Computed values

FeC3O3S in P-1 | r2SCAN+rVV10 | calculated band gap 2.75 eV
omega-zirconium, (10-12) surface | r2SCAN | work function 3.54 eV; vs measured: Zr (P63/mmc): work function 4.05 eV (photoelectric measurement)